Simulation summary

When CuO (Fm-3m) is calculated with GGA-PBEsol, the electronic DOS in a window of about ±0.4 eV centered on the Fermi energy is 0.718 states/eV per atom, the Voigt–Reuss–Hill shear modulus is 40.31 GPa, the Hill Young's modulus E_H is 113.5 GPa, the elastic constant C11 is 247.3 GPa, the elastic constant C12 is 186.1 GPa and the elastic constant C44 is 48.48 GPa. Experimentally, CuO (C2/c) has a shear modulus of 47 GPa (polycrystal, measured elastic data extrapolated to full density) and a Young's modulus of 125 GPa (polycrystal, measured elastic data extrapolated to full density).